Al3As2Sb in P3m1 (+1.5% uniaxial strain along [1-100], other dimensions held) was studied in r2SCAN, where its computed band gap equals 0.7 eV. GaAlN2 in P3m1 was studied in GW (G0W0 from PBE), where its computed band gap equals 3.8 eV. Within LDA, In3AlP2As2 in Pmm2 (+3% biaxial strain in the (001) plane) is found to have a computed band gap of 0.2 eV. Within PBE0@PBE, InB2N3 in Amm2 is found to have a computed band gap of 2.2 eV. Within PBEsol, Ti3SiSe8 in C2/m (-1.6% biaxial strain in the (100) plane) is found to have a computed band gap of 0.0 eV. delta-WN in P-6m2 (+3% biaxial strain in the (0001) plane, other dimensions held) was studied in PBE, where its computed band gap equals 0.0 eV. Cd5ZnS6 in R3 (-3% biaxial strain in the (0001) plane) was studied in PBE+D3(BJ), where its computed band gap equals 1.2 eV. Within PBEsol, pyrochlore Lu2Sn2O7 is found to have a computed band gap of 2.7 eV. Within PBEsol, GaAl2N3 in P3m1 (+1% biaxial strain in the (0001) plane) is found to have a computed band gap of 2.7 eV. As measured, GaAl2N3 (alloy, P63mc) has a band gap of 4.87 eV (film, optical transmittance and reflectance). Within r2SCAN, Ba2TeSeO6 in Pm is found to have a computed band gap of 3.5 eV. In4Ga3BN8 in Pm was studied in HSE06@PBE, where its computed band gap equals 1.2 eV. Ta2NbMoC4 in Cm (+1.6% biaxial strain in the (001) plane) was studied in optB88-vdW, where its computed band gap equals 0.0 eV. Within PBE0, Sn3SiGe4 in P3m1 (-2.4% biaxial strain in the (11-20) plane) (remark: doubtful: the step to a band edge, which was taken from another method's bands, may not hold here) is found to have a computed band gap of 0.9 eV. NaAgLi2H8N4 in C2 (+1.2% uniaxial strain along [001]) was studied in HSE06@PBE, where its computed band gap equals 3.5 eV. Zr2S3Te in P3m1 (on the lattice of Mo2S3Te) was studied in HSE06, where its computed band gap equals 0.0 eV. Within rev-vdW-DF2, PtSiCSn in P3m1 is found to have a computed band gap of 0.0 eV.